hexagonal Mn3Sn (space group No. 194), under biaxial strain of -0.8% in the (0001) plane / PBEsol / average volume per atom 13 Å³ per atom
NaCl-type LaS / PBEsol / average volume per atom 24 Å³ per atom [experiment: volume = 25.08 Å³/atom (diffraction)]
rhombohedral Al2O3 (space group No. 160) / PBE+D4 / average volume per atom 9 Å³ per atom [experiment: Al2O3 (R-3c): volume = 8.47 Å³/atom (diffraction)]
tetragonal Rb3CoF5 (space group No. 127) / PBE+U / average volume per atom 21 Å³ per atom